Calculated properties

| compound | space group | system | method | remark | theoretical energy gap [eV] | measured |
|---|---|---|---|---|---|---|
| spinel NiCo2O4 | Fd-3m, No. 227 | - | MS2 | - | 0.00 | - |
| AlBP2 | P-6m2 | - | r2SCAN+D3(BJ) | - | 0.52 | - |
| Al1 In1 N2 | P3m1, No. 156 | - | HSE03 | - | 1.97 | Al0.5In0.5N (alloy, wurtzite, P63mc): optical gap = 2.56 eV (film, sputtered on sapphire, degenerate n-type 10^20-10^21 cm-3, Burstein-Moss shifted) |
| rock-salt AgBr | Fm-3m | -0.5% biaxial strain in the (111) plane | GW (G0W0 from LDA) | - | 1.85 | unstrained AgBr (Fm-3m): band gap = 2.8 eV |
| rhombohedral GeTe | - | at p = 3 GPa | PBE0 | doubtful: the step to a band edge, which was taken from another method's bands, may not hold here | 0.99 | GeTe (R3m) at ambient pressure: optical gap = 0.5 eV |
| MgCu3O4 | P-43m | at 4 GPa | MS2 | - | 0.00 | - |
| As4 Ga5 P1 | R3m, No. 160 | +0.5% biaxial strain parallel to (0001) | PBE+D3(BJ) | - | 0.59 | GaP0.2As0.8 (alloy, F-43m): band gap = 1.67 eV (polycrystal, 1e+17 carriers per cm³, 300 K, direct, electroreflectance) |
| Al1 Ga3 O6 | R3, No. 146 | - | PBE | - | 3.39 | Al0.5Ga1.5O3 (alloy, monoclinic beta, C2/m): band gap = 5.15 eV (film, XPS energy loss onset) |